Nb5 W4 in I4/mmm by SevenNet-l3i5 (machine-learned potential) => lowest Γ-point phonon frequency excluding acoustic modes (imaginary reported as negative) 85.93 cm-1
Ni1 Pd2 (0 0 1) surface in C2/m, 11.6 Å thick layer by HSE06 => calculated energy band gap 0.00 eV
Co3 La2 Pt6 Rh1 in C2/m by r²SCAN (remark: not the ground state) => bulk modulus B_0 164 GPa
B1 Cu1 O2 (1 1 0) surface in I4̄2d, 15.2 Å thick layer by TASK => ionization potential 4.14 eV
Os1 Ru1 Si1 Ti1 in F4̄3m, gallium substituting for silicon (Ga_{Si}), substituted fraction x = 1/8 by PET-OMat-S (machine-learned potential) => substitution energy 0.61 eV
Mg3Ni4P4 in C2/m, Cu substituting for Ni, 1 in 12 by r²SCAN => cell length a 7.352 Å, b-axis lattice constant 12.25 Å, lattice parameter c 3.770 Å, mean dopant-site bond length (CN = 10) 2.563 Å, relative change in volume per atom 0.751 %
3R beta-CuCNS in R3m, cobalt substituting for copper (Co_{Cu}), doped with 25% cobalt by r²SCAN => total spin moment m_s of the cell 2 μB, max. atomic spin moment m_s 1.779 μB
Ga4 V2 Zr1 (1 0 1) surface in I4/mmm, 12.0 Å thick layer by r2SCAN+D3(BJ)-ATM => surface energy σ 1.86 J m⁻²
Cu7 Pt4 Rh1 in P3̄m1, silver substituting for platinum (Ag_{Pt}) (site 1 of 2), doped with 25% silver by HSE06 => average DOS within approximately ±0.4 eV of the Fermi level 0.354 states/eV per atom
Au14 Mg1 Mn1 in P4/mmm, neutral gold vacancy (V_{Au}) (site 2 of 5), supercell size: 32 atoms by r2SCAN+rVV10 => average DOS within approximately ±0.4 eV of the Fermi level 0.312 states/eV per atom, spin polarisation of the electronic states near the Fermi level -7.98 %, total spin moment m_s of the cell 9.374 μB, max. atomic spin moment m_s 4.482 μB
Pb2 S3 Sn1 in Pmmn by HISS => calculated smallest direct gap 1.408 eV
In3 Te1 in P4/mmm by r2SCAN+SOC => volume per atom 28.7 A^3/atom
LaPdAuSn2 in P4/nmm, neutral Au vacancy, 30-atom cell by PBEsol => average DOS within approximately ±0.4 eV of the Fermi level 0.476 states/eV per atom
Li8TeS3 in Pm-3m, As substituting for Te, 1 in 4 by PBEsol => calculated largest energy gap near the Fermi level 2.038 eV, calculated occupied-unoccupied gap 0.000 eV
hexagonal ZnTe in P6₃mc by M05 => calculated largest energy gap near the Fermi level 3.198 eV, calculated occupied-unoccupied gap 3.198 eV; vs measured: ZnTe (P63mc): band gap = 2.3 eV (nanostructure, micro-photoluminescence of single nanowires at room temperature)
C3 Si2 Ti1 in Imm2 by BLYP (remark: doubtful: it includes the strain energy of another functional's geometry) => heat of formation -0.20 eV per atom
Li2GeO3 in Imm2 by r²SCAN => volume per atom 10.4 A^3/atom; vs measured: Li2GeO3 (Cmc21): volume = 10.66 Å³/atom (diffraction)
As1 F5 Fr2 O1 in I4mm, neutral fluorine vacancy (V_{F}) (site 1 of 2), supercell size: 36 atoms by v2-sregTM => calculated largest energy gap near the Fermi level 1.509 eV, calculated occupied-unoccupied gap 1.115 eV
Ga1 Pd1 Sr1 Zn1 in R3m, barium substituting for strontium (Ba_{Sr}), substituted fraction x = 1/8 by HSE06 => substitution energy 0.07 eV
HfTiNi2Si2 in R3m, (11-20) surface, 9.9 Å film by r²SCAN => ⟨d_NN⟩ 2.359 Å, geometric slab thickness excluding atomic radii 8.152 Å, shortest interatomic distance d_min 2.284 Å
Ru3CoAl4 in P4/mmm, Cu substituting for Co, 1 in 4 by MACE-MPA-0 (machine-learned potential) => substitution energy 0.42 eV
Au1 Ba2 Ga4 Pt3 in P4̄m2, palladium substituting for platinum (Pd_{Pt}) (4-fold site), substituted fraction x = 1/12 by r²SCAN => cell length a 4.570 Å, lattice parameter c 10.29 Å, mean dopant-site bond length (CN = 4) 2.642 Å, relative change in volume per atom 0.072 %
Al1 Ga1 N1 Sb1 in Cc by optB88-vdW => conduction-band effective mass 0.08 m₀
AgAlO2 in Pna21, Nb substituting for Al, 1 in 8 by WC (remark: doubtful: it includes the strain energy of another functional's geometry) => substitution energy 1.53 eV